{"compound": "NaMgBN₂", "space_group": "I4̄m2", "system": "-2.25% uniaxial deformation along [001]", "method": "SevenNet-l3i5 (machine-learned potential)", "volume [Å³ per atom]": 15.1}
{"compound": "MoV₂S₆", "space_group": "R3̄", "system": "+2.4% uniaxial deformation along [112̄0]", "method": "LDA", "volume [Å³ per atom]": 16.1}
{"compound": "orthorhombic antimony selenide", "method": "SevenNet-0+D3(BJ) (machine-learned potential)", "volume [Å³ per atom]": 26.1, "experimental value": "volume = 27.09 Å³/atom (diffraction)"}
{"compound": "YZrZn₂", "space_group": "P4/mmm", "method": "BLYP", "volume [Å³ per atom]": 21.4}
{"compound": "wurtzite zinc telluride", "system": "pressurized to 0.5 GPa", "method": "MACE-MPA-0 (machine-learned potential)", "volume [Å³ per atom]": 29.6, "experimental value": "ZnTe (P63mc) at ambient pressure: volume = 27.59 Å³/atom (diffraction)"}
{"compound": "Ba2ScNaO4", "space_group": "P4/mmm", "method": "MACE-MPA-0 (machine-learned potential)", "volume [Å³ per atom]": 19.2}
{"compound": "Ti₂CN₄", "space_group": "P3̄m1", "method": "PBEsol", "volume [Å³ per atom]": 10.3}
{"compound": "kesterite Ag2ZnGeS4", "space_group": "I-4", "method": "HSE06", "volume [Å³ per atom]": 21.8}
{"compound": "Rb₃Na₂I₅", "space_group": "Immm", "method": "PET-OMat-S (machine-learned potential)", "volume [Å³ per atom]": 43.5}
{"compound": "In2SnPb", "space_group": "I-4m2", "system": "-2% uniaxial strain along [010]", "method": "PBEsol", "volume [Å³ per atom]": 27.0}
{"compound": "NiRu₂", "space_group": "P3̄m1", "method": "r2SCAN+rVV10", "volume [Å³ per atom]": 12.6}
{"compound": "cesium hexachloroplatinate (Cs₂PtCl₆)", "space_group": "Fm3̄m", "method": "SCAN", "volume [Å³ per atom]": 29.8, "experimental value": "volume = 29.35 Å³/atom (diffraction)"}
{"compound": "LaHfPd2", "space_group": "P4/mmm", "method": "BEEF-vdW", "volume [Å³ per atom]": 21.8}
{"compound": "Al₄P₃As", "space_group": "R3m", "system": "pressurized to 8 GPa", "method": "PET-OMAD-S+D3(BJ) (machine-learned potential)", "volume [Å³ per atom]": 18.9}
{"compound": "Y₃Ag", "space_group": "P4/mmm", "method": "PBEsol", "volume [Å³ per atom]": 27.2}
{"compound": "GaAl₂P₃", "space_group": "P3m1", "method": "WC", "volume [Å³ per atom]": 20.6}
{"compound": "wurtzite gallium nitride", "method": "PET-OMat-S (machine-learned potential)", "volume [Å³ per atom]": 11.8, "experimental value": "volume = 11.52 Å³/atom (diffraction)"}
{"compound": "Ag₂ZrSeTe₂", "space_group": "Cmc2₁", "method": "HSE06", "volume [Å³ per atom]": 26.5}
{"compound": "Nb₄Pt", "space_group": "Fmmm", "method": "HSE06", "volume [Å³ per atom]": 17.2}
{"compound": "Hf2AlSi2", "space_group": "Immm", "method": "SG4", "volume [Å³ per atom]": 16.4}
{"compound": "magnesium cyanamide (MgCN₂)", "space_group": "R3̄m", "system": "under biaxial strain of +1% in the (0001) plane", "method": "LDA", "volume [Å³ per atom]": 10.8}
{"compound": "BiSb₇", "space_group": "R3m", "method": "LDA", "volume [Å³ per atom]": 30.5}
{"compound": "Cu₂ZnSnS₂Te₂", "space_group": "Fmm2", "method": "r2SCAN", "volume [Å³ per atom]": 24.0}
{"compound": "SrPbCdO2ICl", "space_group": "Cm", "method": "MS-B86bl", "volume [Å³ per atom]": 26.2}